DFT results

| compound | space group | method | remark | result | experiment |
|---|---|---|---|---|---|
| RbZnVO4 | Pna21 | r²SCAN | - | density ρ 3.73 g/cm^3; E$_{compound}$ − E$_{competing}$ phases -24 meV/atom; cohesive energy of the solid 4.92 eV atom⁻¹ | - |
| 1T-platinum ditelluride | - | r2SCAN+rVV10 | - | heat of formation -0.43 eV atom⁻¹ | formation enthalpy -81 kJ/mol (powder, 298.15 K, calorimetry) |
| LiAgCl$_{2}$ | Pmn2$_{1}$, #31 | r²SCAN | without LO-TO splitting | highest phonon wavenumber at q = 0 (without LO–TO splitting) 353 1/cm | - |
| RhBe$_{2}$ | I4/mmm, #139 | PBEsol | - | logarithmic average phonon frequency ω$_{log}$ 29.2 meV; defect-free London length λ$_{L}$ 37 nm; intrinsic coherence length ξ$_{0}$ 5450 nm; λ$_{ep}$⟨(ħω)²⟩ 578 meV² | - |
| zinc difluoride (ZnF$_{2}$) | C2/m, #12 | HSE06 | - | calculated band-gap energy 6.31 eV | ZnF2 (P42/mnm): band gap 7.0 eV |
| Li$_{2}$TiVO$_{4}$ | P2/m, #10 | r2SCAN+U | the magnetic order is undecided | net magnetization 0.00 μB/atom | - |
| Ca$_{2}$Bi | I4/mmm, #139 | r2SCAN+rVV10 | - | heat of formation -0.94 eV atom⁻¹ | - |
| CuCrF$_{6}$ | R$\bar{3}$, #148 | r2SCAN+U | - | density ρ 4.31 g/cm^3; E$_{compound}$ − E$_{competing}$ phases -18 meV/atom | - |
| LiIr | Pm-3m | r²SCAN | - | density ρ 13.99 g/cm^3; cohesive energy of the solid 4.17 eV atom⁻¹; Fermi-level density of states 0.866 per eV per atom | - |
| Th$_{2}$Zr$_{3}$Si$_{4}$ | P2$_{1}$/c, #14 | r²SCAN | - | average volume per atom 21.1 A^3/atom | - |
| In$_{2}$TaBrF$_{6}$ | P$\bar{3}$, #147 | r2SCAN+rVV10 | - | heat of formation -2.62 eV atom⁻¹ | - |
| BaPbW$_{2}$O$_{8}$ | I$\bar{4}$, #82 | DD-r2SCANH with spin-orbit coupling | - | minimum direct energy gap less the fundamental gap with the dielectric-dependent hybrid DD-r²SCANH 0.33 eV | - |